Calculated properties

Q: What does EV93 give for Cd3Pb2SeTe4 (#71)?
A: The DOS within ~0.2 eV of EF is 0.181 states/eV per atom.

Q: What does DFT-PBEsol give for CuF6LiNa (#163)?
A: The spin polarization near the Fermi level is 77.47 % and the largest local magnetic moment (spin contribution) is 0.496 Bohr magnetons.

Q: What does DFT-r2SCAN give for C8H16N2O8S2 (#2) (under 1.5 GPa)?
A: The computed Eg^dir is 3.546 eV.

Q: What does DFT-r2SCAN give for MgPb2S4Sn (#166)?
A: The computed Eg^dir is 0.660 eV.

Q: What does r²SCAN+D3(BJ) give for C2CuF6O6S2 (#2)?
A: The V/N is 12.2 Å3/atom.
Measurements on C2CuF6O6S2 (P-1) find a volume of 13.02 Å³/atom (diffraction).

Q: What does optB86b-vdW give for MnI2 (C2/m) (on the lattice of MnAt2)?
A: The largest local magnetic moment (spin contribution) is 4.329 Bohr magnetons.
In the lab, unstrained MnI2 (trigonal, P-3m1) shows an ordered moment of 4.6 μB (for Mn, 1.3 K).

Q: What does DFT-PBEsol give for Cu2Se3Si (#9) (-2.4% equibiaxial strain in (010), other strain components zero)?
A: The effective mass of electrons is 0.08 m_e.

Task: estimate the DFT-PBEsol result for dilithium peroxide (#194) (hexagonal wurtzite as starting point).
Answer: DOS within ~0.2 eV of EF 1.190 states/eV per atom and relative energy E_rel (reference: P63/mmc structure) 545.1 meV/atom

Q: What does DFT-PBEsol give for AgCl6FrGaK (#216) (in the unit cell of FrKScAgCl6)?
A: The energy at which optical absorption first reaches 10 per micrometre is 2.928 eV, the reflectance at 589 nm is 14.17 %, the refractive index at 589 nm is 2.190, the 589 nm extinction coefficient is 0.175, the refractive index at 193 nm is 2.110 and the 193 nm extinction coefficient is 0.671.

Task: estimate the N12 result for Ge2Pd3Pt (#187).
Answer: enthalpy of formation -0.51 eV atom⁻¹

Q: What does PET-MAD-S 1.6 (machine-learned potential) give for AuZn (#11)?
A: The bulk modulus K is 107 GPa.
In experiments on AuZn (Pm-3m), the bulk modulus is 138.4 GPa (single crystal, from measured elastic constants).

Task: estimate the PBEsol+D3(BJ) result for C7H7ClO4 (P-1) (at 2 GPa).
Answer: directional harmonic mean hole mass ⟨1/mh*⟩⁻¹ 3.293 m_e

Task: estimate the DFT-r2SCAN result for SBN50 (#10) (-1.2% (100) biaxial strain).
Answer: longest Nb–neighbour distance in the first coordination sphere 2.247 Å and (100) out-of-plane strain 1.459 %

Q: What does DFT-PBEsol give for GeHgSe (#31) (+1.2% (001) biaxial strain)?
A: The computed energy gap is 0.00 eV.

Task: estimate the DFT (LDA) result for B2PbSe6Sr (#148).
Answer: DOS within ~0.2 eV of EF 0.235 states/eV per atom

Task: estimate the DFT-r2SCAN result for CoInMn2N (#123) (-1% (001) biaxial strain) (remark: doubtful: the result may owe much to the strain of another method's geometry).
Answer: DOS within ~0.2 eV of EF 0.849 states/eV per atom, spin polarization near the Fermi level -44.17 % and largest local magnetic moment (spin contribution) 2.825 Bohr magnetons

Task: estimate the B3LYP result for KP2TlZn2 (#164) (in the unit cell of RbTlZn2P2).
Answer: computed energy gap 1.51 eV

Q: What does DFT-HSE06 give for MgCd2Hg2S5 (R3m) (at 8 GPa)?
A: The computed Eg^dir is 1.627 eV.

Q: What does SOGGA give for Co3Pd8 (#12)?
A: The net spin moment is 0.79 Bohr magnetons per atom.

Task: estimate the SevenNet-l3i5 (machine-learned potential) result for BaOsF6 (R-3m).
Answer: V/N 15.7 Å3/atom

Task: estimate the DFT-PBEsol result for CoNiSi (P63/mmc).
Answer: enthalpy of formation -0.53 eV atom⁻¹

Task: estimate the DFT-PBEsol result for AlHf2O6Rb (#123).
Answer: lattice parameter a 5.908 Å, c-axis lattice parameter 4.052 Å, mass per unit volume 6.639 g/cm³ and mean distance to the closest neighbouring atom 2.023 Å

Task: estimate the DFT (LDA) result for O4PtSe (#63) (remark: doubtful).
Answer: directional harmonic mean hole mass ⟨1/mh*⟩⁻¹ 1.489 m_e

Task: estimate the HISS result for BGa2InSb4 (#160) (under 2 GPa).
Answer: computed energy gap 0.00 eV

Q: What does vdW-DF-cx give for Ga2SeTe (#164)?
A: The enthalpy of formation is -0.44 eV atom⁻¹.

Task: estimate the DFT-PBEsol result for Ni3Sr2 (#164).
Answer: lattice parameter a 4.048 Å, c-axis lattice parameter 8.545 Å, mass per unit volume 4.811 g/cm³ and mean distance to the closest neighbouring atom 2.506 Å

Task: estimate the DFT (LDA) result for B2 strontium sulphide (under 1.5 GPa).
Answer: directional harmonic mean hole mass ⟨1/mh*⟩⁻¹ 0.405 m_e

Q: What does vdW-DF3-opt2 give for Se4SnW (#8) (remark: doubtful: it includes the strain energy of another functional's geometry)?
A: The enthalpy of formation is -0.20 eV atom⁻¹.

Task: estimate the DFT-r2SCAN result for Nb2PbSn3 (#43).
Answer: lattice parameter a 5.689 Å, b 19.50 Å, c-axis lattice parameter 9.938 Å, mass per unit volume 9.028 g/cm³ and mean distance to the closest neighbouring atom 2.911 Å

Q: What does r²SCANh give for Br2I2Li2Zn (#1)?
A: The computed energy gap is 4.61 eV.

Q: What does DFT-HSE06 give for LuMn6Se8 (#225) ([111] axis strained by +2%, remaining dimensions unchanged) (remark: not the ground state)?
A: The DOS within ~0.4 eV of EF is 0.133 states/eV per atom, the spin polarization near the Fermi level is 92.52 % and the largest local magnetic moment (spin contribution) is 4.478 Bohr magnetons.

Task: estimate the DFT (LDA) result for InSc3 (#221).
Answer: DOS within ~0.2 eV of EF 1.758 states/eV per atom, mean Fermi speed 1.701 10⁵ m/s, Voigt–Reuss–Hill shear modulus 39.17 GPa, Hill-averaged Young's modulus 99.57 GPa, elastic tensor component C11 112.1 GPa and elastic tensor component C12 52.70 GPa